First-principles data

Q: What does PBEsol give for Hf3NbN4 [C2/m] (-2.4% biaxial strain in the (010) plane)?
A: The volume is 10.8 Å³ per atom.

Task: estimate the PBEsol result for nickeline (NiAs) [P63/mmc] (at 7.5 GPa).
Answer: volume 13.3 Å³ per atom
As measured, NiAs (P63/mmc) at ambient pressure has a volume of 14.07 Å³/atom (diffraction).

Task: estimate the SevenNet-0 (machine-learned potential) result for ScInGa2O6 [P3m1].
Answer: volume 12.0 Å³ per atom

Q: What does PET-OMat-S (machine-learned potential) give for delta-MoN [P63mc]?
A: The volume is 10.1 Å³ per atom.
Experimentally, it has a volume of 10.01 Å³/atom (diffraction).

Task: estimate the PBE result for Ba2SnPbO6 [P4/mmm].
Answer: volume 15.6 Å³ per atom

Q: What does PBE give for cubic perovskite BaTiO3?
A: The volume is 13.2 Å³ per atom.
As measured, it has a volume of 13.61 Å³/atom (diffraction).

Task: estimate the PET-OMAD-S (machine-learned potential) result for alpha-Ga2O3 [R-3c] (-2% uniaxial strain along [0001]).
Answer: volume 9.6 Å³ per atom
Measurements on unstrained Ga2O3 (C2/m) find a volume of 10.44 Å³/atom (273 K, diffraction).

Task: estimate the SevenNet-l3i5+D3(BJ) (machine-learned potential) result for BaSrZr2O6 [Imm2].
Answer: volume 14.6 Å³ per atom

Task: estimate the vdW-DF-C09 result for BrF3 [Cmc21] (biaxially strained by +1% in the (001) plane) (remark: doubtful: it relaxed to a cell whose proportions differ from the given one's by over 8%).
Answer: volume 14.9 Å³ per atom
In experiments on unstrained BrF3 (Cmc21), the volume is 16.07 Å³/atom (diffraction).

Task: estimate the SevenNet-l3i5 (machine-learned potential) result for ilmenite-type MnSnO3.
Answer: volume 12.6 Å³ per atom
Measurements on it find a volume of 12.02 Å³/atom (diffraction).

Task: estimate the PET-OMAD-S (machine-learned potential) result for Sn3C2Ge [I-4m2].
Answer: volume 19.5 Å³ per atom

Task: estimate the PBEsol result for BaSrTi2O6 [Amm2] (biaxially strained by +1% in the (010) plane).
Answer: volume 12.5 Å³ per atom

Task: estimate the r²SCAN result for Li3BiS3 [R3c] (at 15 GPa).
Answer: volume 15.0 Å³ per atom

Task: estimate the PET-MAD-S 1.6 (machine-learned potential) result for CuIn [R-3m].
Answer: volume 17.6 Å³ per atom

Task: estimate the PET-MAD-S 1.6 (machine-learned potential) result for Ga7Te10 [R32] (biaxially strained by -2% in the (0001) plane).
Answer: volume 31.3 Å³ per atom
In the lab, unstrained Ga7Te10 (R32) shows a volume of 31.10 Å³/atom (diffraction).

Task: estimate the r²SCAN result for NbMnCoAl [F-43m] (-1.5% biaxial strain in the (001) plane).
Answer: volume 12.6 Å³ per atom

Task: estimate the PBE result for Hf5SiN8 [I-4].
Answer: volume 13.1 Å³ per atom

Q: What does PBEsol give for NaCl-type GdBi (biaxially strained by +0.8% in the (111) plane)?
A: The volume is 31.4 Å³ per atom.

Task: estimate the PET-OMat-S (machine-learned potential) result for MnCoPd3Ni3 [P-4m2].
Answer: volume 12.9 Å³ per atom

Task: estimate the PBE result for BAlAsSb [P3m1].
Answer: volume 21.1 Å³ per atom

Q: What does PBE give for Mg5S3Se2 [R3m]?
A: The volume is 24.5 Å³ per atom.

Task: estimate the MACE-MPA-0 (machine-learned potential) result for HfO2 [Pca21].
Answer: volume 11.2 Å³ per atom
In the lab, HfO2 (P21/c) shows a volume of 11.53 Å³/atom (diffraction).

Q: What does PBE+U give for Eu2Fe15Al2C3 [R-3m]?
A: The volume is 12.6 Å³ per atom.

Q: What does LDA give for GaAlNP [P3m1]?
A: The volume is 14.9 Å³ per atom.

Task: estimate the PBE result for InAl2P2Sb [P3m1].
Answer: volume 25.6 Å³ per atom

Task: estimate the PET-OMAD-S (machine-learned potential) result for Ga3AlO6 [Cm].
Answer: volume 10.3 Å³ per atom

Q: What does CHGNet 0.3.0 (machine-learned potential) give for rock-salt SrO [Fm-3m] (+1% uniaxial strain along [001])?
A: The volume is 17.7 Å³ per atom.
In experiments on unstrained SrO (Fm-3m), the volume is 17.18 Å³/atom (diffraction).

Q: What does LDA give for Mg2SnGeO6 [R3]?
A: The volume is 10.2 Å³ per atom.

Task: estimate the PET-OMAD-S (machine-learned potential) result for NiSi3P4 [I-42m] (+1.5% [110] uniaxial strain).
Answer: volume 17.4 Å³ per atom
When unstrained NiSi3P4 (I-42m) is measured, the volume is 17.22 Å³/atom (diffraction).

Q: What does rev-vdW-DF2 give for VBiCl [P3m1]?
A: The volume is 22.5 Å³ per atom.

Q: What does PBE give for SnGeSi6 [R3m] (at 3 GPa)?
A: The volume is 21.6 Å³ per atom.

Task: estimate the PBE result for HgZn7SeTe7 [Pm].
Answer: volume 29.6 Å³ per atom